crystal & space group & case & functional & remark & result & measured \\
\hline
Ruddlesden-Popper Ba2PbO4 & I4/mmm & - & r2SCAN meta-GGA & - & bulk elastic modulus 97 GPa & - \\
Bi₂InSr(212) surface & P4/mmm, tetragonal & - & r2SCAN+rVV10 & - & work function Φ 3.61 eV & - \\
Bi2OS2 & P4/nmm & - & r2SCAN+rVV10 & - & total magnetic moment per atom 0.00 μB per atom & - \\
In₆Se₇ & P2₁/m, monoclinic & - & HSE06 hybrid DFT & - & calculated E_g (direct) 0.32 eV; calculated E_g (with SOC) 0.31 eV & smallest direct gap = 0.81 eV (20 K, microthermoreflectance), band gap = 0.34 eV (monoclinic, In6Te7 type, indirect) \\
PdTiZr & P4/nmm, tetragonal & - & r2SCAN+rVV10 & - & bulk elastic modulus 142 GPa & - \\
YSc2O4 & Cmmm & - & r2SCAN+rVV10 & - & bulk elastic modulus 129 GPa & - \\
spinel ZnIn2O4 & Fd-3m & - & the study of doping limits (r2SCAN, against HSE06's band edges) & - & E_CBM − E_pin for n-type doping -0.90 eV; E_F − E_V at the p-type doping limit 2.04 eV; doping limit (lesser of n-type and p-type) -0.90 eV & - \\
InSiS₃ & P1, triclinic & - & a learned potential, on slabs that it relaxed and DFT didn't & - & mean surface energy γ of the equilibrium morphology (slabs relaxed by ML force field, not by DFT) 0.62 J m⁻²; area fraction of the dominant facet family in the Wulff shape (MLIP-relaxed slabs, no DFT relaxation) 19 %; Wulff shape flatness (MLIP-relaxed slabs, no DFT relaxation) 1.09; elongation of the equilibrium crystal shape from slabs relaxed with a machine-learned potential rather than DFT 1.07; Wulff shape sphericity (MLIP-relaxed slabs, no DFT relaxation) 0.945 & - \\
AlLa₃Se₆ & Cmc2₁, orthorhombic & - & r2SCAN meta-GGA & - & formation energy -2.03 eV/atom & - \\
Ti3O3N2 & Cmcm & - & r2SCAN meta-GGA & - & formation energy -2.60 eV/atom & - \\
EuKAsSe₃(100) surface & P2₁/c, monoclinic & - & r2SCAN+rVV10 & - & surface formation energy 0.30 J m⁻² & - \\
Hf5Ga3 & P63/mcm & (11-22) surface & the study of adsorption in HSE06+D4 (starting from r2SCAN's structures) & - & E_ads(H) from HSE06+D4 -1.50 eV & - \\
RhRuS4 & P21/c & - & r2SCAN meta-GGA & - & shear modulus μ 86 GPa; Young's modulus 217 GPa & - \\
NbBaS₃ & P6₃/mmc, hexagonal & - & r2SCAN meta-GGA & - & total magnetic moment per atom 0.00 μB per atom & - \\
TiSc₃N₄(201) surface & Cmmm, orthorhombic & - & r2SCAN meta-GGA & on (201), next to N and Sc & H₂ dissociation barrier relative to the adsorbed molecule at the r2SCAN level 0.64 eV; activation barrier E_a for dissociative adsorption of H₂(g) calculated with the r2SCAN functional 0.535 eV; r2SCAN energy of H₂ fragments coadsorbed on neighboring sites 0.43 eV; r2SCAN saddle-point energy for H₂ dissociation 0.54 eV & - \\
In₁₅YTe₈Se₁₆ & Cm, monoclinic & - & HSEsol & - & calculated energy gap 2.23 eV & - \\
Pd₃K₂P₂ & Cmcm, orthorhombic & - & r2SCAN meta-GGA & - & volume 24.0 Å³/atom & - \\
HfCuNaSe₃ & Pnma, orthorhombic & - & HSE06 hybrid DFT & - & calculated E_g (direct) 1.13 eV & HfCuNaSe3 (P21/m): band gap = 1.3 eV (powder, diffuse reflectance) \\
Ba4Ti3O10 & Fmm2 & - & r2SCAN meta-GGA & - & bulk elastic modulus 105 GPa & - \\
SmZrPt6 & P4/mmm & - & r2SCAN meta-GGA & - & volume 17.0 Å³/atom & - \\
MnTbO₄(100) surface & I4₁/amd, tetragonal & - & r2SCAN+U & - & surface formation energy 0.61 J m⁻² & - \\
Ca3GeN & Pm-3m & (110) surface & r2SCAN meta-GGA & - & surface formation energy 0.90 J m⁻² & - \\
AuSi(100) surface & Cmcm, orthorhombic & - & r2SCAN meta-GGA & - & surface formation energy 0.73 J m⁻² & - \\
GaYN₂ & Pna2₁, orthorhombic & - & derived from a search for surface states (r2SCAN) & may differ on a face or cut of like energy & surface-to-bulk band gap ratio (semilocal DFT) 87 % & - \\